Simulation summary

cubic CsPbBr₃ (Pm3̄m, no. 221), -0.8% uniaxial strain along [111]
functional: GGA-PBE
electron effective mass: 0.23 m_e

3R-MoSe₂ (R3m, no. 160), -1.5% biaxial strain in the (0001) plane
functional: PBE+D3(BJ)
electron effective mass: 0.49 m_e
measured: MoSe2 (1H monolayer, P63/mmc): electron mass = 0.8 m_e (monolayer, temperature dependence of Shubnikov-de Haas oscillation amplitude)

GeSiO4 (P21)
functional: GGA-PBE
electron effective mass: 0.59 m_e

Mo₄S₅SeTe₂ (Cm, no. 8)
functional: GGA-PBE
electron effective mass: 0.68 m_e

ZnTiO₃ (Imma, no. 74)
functional: PBEsol+U
remark: doubtful
electron effective mass: 0.97 m_e

HfTiO4 (Pc)
functional: mBJ
electron effective mass: 2.24 m_e

Cu₂ZnHfS₄ (I4̄, no. 82)
functional: revTPSS
electron effective mass: 0.56 m_e

ScInN2 (R-3m)
functional: LDA
electron effective mass: 0.70 m_e

ordered GeS₀.₂Te₀.₈ (Cm, no. 8)
functional: LDA
electron effective mass: 0.23 m_e

In₃AlP₃As (Aem2, no. 39), +1% uniaxial strain along [010], other dimensions held
functional: GGA-PBEsol
electron effective mass: 0.07 m_e

ordered GaP₀.₄As₀.₆ (R3m, no. 160)
functional: GGA-PBE
electron effective mass: 0.05 m_e

ZnCd₂WN₄ (Pc, no. 7), -1.5% biaxial strain in the (001) plane
functional: GGA-PBE
electron effective mass: 0.78 m_e